formula	symmetry	theory	remark	highest Γ-point phonon frequency [1/cm]	measured
SbAsO<sub>3</sub>	Cc, no. 9	r2SCAN+rVV10	without LO-TO splitting	767	-
caesium tellurite	P321, no. 150	r2SCAN+rVV10	without LO-TO splitting	767	-
BaP<sub>3</sub>	C2/m, no. 12	r2SCAN+rVV10	without LO-TO splitting	450	-
BiTeO<sub>3</sub>F	P2<sub>1</sub>, no. 4	r2SCAN+rVV10	without LO-TO splitting	759	-
cadmium hexafluorozirconate	R-3, no. 148	r2SCAN+rVV10	without LO-TO splitting	613	-
ZnV<sub>2</sub>MoO<sub>9</sub>	P4/n, no. 85	r²SCAN	without LO-TO splitting	1045	-
cristobalite-type BPO4	I-4	r2SCAN+rVV10	without LO-TO splitting	1121	-
sodium hexafluorobismuthate	R-3, no. 148	r²SCAN	without LO-TO splitting	563	-
RbNaSiO3	Cmce	r²SCAN	without LO-TO splitting	1082	-
TlPbLuF6	F-43m	r²SCAN	without LO-TO splitting	535	-
monoclinic strontium metaniobate	-	r²SCAN	without LO-TO splitting	889	-
defect chalcopyrite zinc indium telluride	-	r2SCAN+rVV10	without LO-TO splitting	182	highest zone-centre phonon 171 cm⁻¹ (far-infrared reflectivity)
Tl<sub>2</sub>Ac<sub>2</sub>CdSe<sub>5</sub>	P3m1, no. 156	r²SCAN	without LO-TO splitting	199	-
NaGeSbTe<sub>3</sub>	P3m1, no. 156	r2SCAN+rVV10	without LO-TO splitting	175	-
Ra<sub>2</sub>MgF<sub>6</sub>	Fm-3m, no. 225	HSE	without LO-TO splitting	492	-
alpha-aluminum trifluoride	R-3c, no. 167	r2SCAN+rVV10	without LO-TO splitting	697	-